Calculated properties

At the PW91 level, aluminum nitride (AlN) (on the lattice of GaN) shows a calculated lowest direct bandgap of 3.294 eV. In the lab, unstrained AlN (wurtzite, P63mc) shows a band gap of 5.9 eV (300 K).
According to MACE-MPA-0 (machine-learned potential), MgGeNBi (space group P3m1) has an E_f of -0.13 eV per atom.
According to GGA-PBE, Li2NbO6Ta (space group R-3) has a calculated E_gap of 2.79 eV.
According to r2SCAN+rVV10, MnO3Sb (space group I4mm) has a magnetic moment of 0.00 μB/atom.
According to MACE-MPA-0 (machine-learned potential), C3HfNbTa (space group P3m1) (-3% uniaxial strain along [0001]) has a ΔE vs. the undeformed cell of 16.03 meV per atom and a uniaxial stress (+ tensile, − compressive) of -14.60 GPa.
At the r²SCAN level, HfO6Pb2Zr (space group Fm-3m) shows an average volume per atom of 14.2 Å³ per atom.
According to GGA-PBE, zirconium dioxide (ZrO2) (space group I4/m) has a calculated lowest direct bandgap of 4.316 eV. When ZrO2 (monoclinic, P21/c) is measured, the smallest direct gap is 5.3 eV (electron energy loss spectroscopy).
At the HSE06@PBE level, HfPtS4 (space group P2/m) (-1.5% uniaxial strain along [100]) shows a calculated lowest direct bandgap of 1.798 eV.